First-principles data

At the SevenNet-0 (machine-learned potential) level, Ni5CoFe2 (Pmmm) shows a Voigt–Reuss–Hill shear modulus of 52.08 GPa, a Young's modulus (Voigt–Reuss–Hill average) of 141.6 GPa, an isotropic Poisson ratio (VRH) of 0.360, an aggregate compressional wave velocity VP of 5.223 km/s, an aggregate shear-wave velocity VS of 2.444 km/s and a θD from the mean sound velocity of 367.8 K. At the PET-MAD-S 1.6 (machine-learned potential) level, Nb2TaZrN4 (Pmm2) (-2% (001) biaxial strain) shows an energy relative to the unstrained structure of 15.45 meV per atom and an average in-plane stress (tensile positive) of -11.69 GPa. At the PBEsol level, Ni4Lu3YSb4 (P-43m) (under 12 GPa pressure) shows an atomic volume of 18.1 Å3/atom. At the PBE level, SnZn4SiO8 (I-4) (lattice parameters set to Zn4GeSiO8 values) shows a calculated lowest direct bandgap of 2.079 eV. According to MS2, monoclinic Cr3Se4 has an atomic volume of 19.6 Å3/atom. According to SCAN, PbBaBr6 (R-3m) (remark: doubtful: it includes the strain energy of another functional's geometry) has a formation enthalpy of -1.31 eV/atom. At the PBEsol level, theta-aluminum oxide (+2.4% uniaxial deformation along [001]) shows an atomic volume of 9.5 Å3/atom. Experiment gives unstrained Al2O3 (C2/m) a volume of 9.37 Å³/atom (diffraction). According to r2SCAN, L12 PtNi3 (Pm-3m) has a net magnetization of 0.71 μ_B/atom. Experimentally, it has a saturation moment per atom of 0.415 μB (Cu3Au type, 0 K, ordered state). At the SevenNet-0 (machine-learned potential) level, Ni2PtFe (P2/m) shows a lowest zone-center optical phonon frequency (negative if imaginary) of 56.69 cm⁻¹. At the PBEsol level, Pt5Y (P6/mmm) shows a crystallographic density Dx of 16.65 g/cm^3, an average nearest-neighbor distance ⟨dNN⟩ of 2.719 Å, a unit-cell parameter a of 5.276 Å, a lattice parameter c of 4.403 Å and a mean distance between the Pt site and its first-shell neighbors of 2.664 Å. At the PBEsol level, CsBrF (I4/mmm) (-0.75% biaxial strain in the (001) plane) shows an atomic volume of 29.6 Å3/atom. At the PBE+D3(BJ) level, Ru2Cl5Br (Amm2) (-1.5% biaxial strain in the (001) plane) (remark: doubtful) shows an energy relative to the unstrained structure of 2.935 meV per atom. According to EAM (force field), AgCoW4 (R-3m) (remark: doubtful: it relaxed to a cell whose proportions differ from the given one's by over 8%) has a Voigt–Reuss–Hill shear modulus of 58.09 GPa, a Young's modulus (Voigt–Reuss–Hill average) of 160.3 GPa, a C11 of 355.8 GPa, a C12 of 188.5 GPa, a C13 of 166.1 GPa and a C33 of 274.7 GPa. According to PET-OMat-S (machine-learned potential), shandite-type Ni3Sn2S2 (R-3m) (-1% biaxial strain in the (10-10) plane) has an energy relative to the unstrained structure of 1.351 meV per atom and an average in-plane stress (tensile positive) of -1.329 GPa. According to HSE06@PBE, calcium carbonate (Pnma) (+2% (010) biaxial strain) has a calculated VBM–CBM gap of 6.85 eV. According to r2SCAN, LiNaSb2Se4 (Pmm2) (-1% uniaxial deformation along [001]) (remark: doubtful) has an electron band mass of 0.06 m₀. At the PET-OMat-S (machine-learned potential) level, MoSi2C3 (P63mc) shows a formation enthalpy of 0.10 eV/atom. According to rigid-ion Morse (force field), tetragonal zirconium dioxide (-2.4% (001) biaxial strain) (remark: doubtful) has an atomic volume of 10.6 Å3/atom. Measurements on unstrained ZrO2 (P42/nmc) find a volume of 11.16 Å³/atom (diffraction). According to LDA, ordered GaTe0.5S0.5 (R-3m) (+1% (10-10) biaxial strain) has an atomic volume of 21.0 Å3/atom. At the rev-vdW-DF2 level, SnGe3S2Se2 (Pm) (-1.6% (001) biaxial strain) shows a unit-cell parameter a of 4.378 Å, a unit-cell edge length b of 3.786 Å, a lattice parameter c of 11.00 Å, a crystallographic density Dx of 5.086 g/cm^3, an average nearest-neighbor distance ⟨dNN⟩ of 2.531 Å and a shortest Sn nearest-neighbour distance of 2.679 Å. At the optB88-vdW level, GeSb2S4 (R3m) shows a formation enthalpy of -0.42 eV/atom. According to PBEsol, BaPtPb (P-6m2) (remark: without LO-TO splitting) has a highest optical phonon frequency at Γ of 132 cm⁻¹. According to PBEsol, rock-salt InN (Fm-3m) (+0.8% uniaxial strain along [001]) has an energy relative to the unstrained structure of 0.556 meV per atom and a stress along the uniaxial loading direction (positive for tension) of 1.658 GPa. At the MACE-MPA-0 (machine-learned potential) level, Hg2CuAuSi2 (F222) shows a formation enthalpy of 0.32 eV/atom.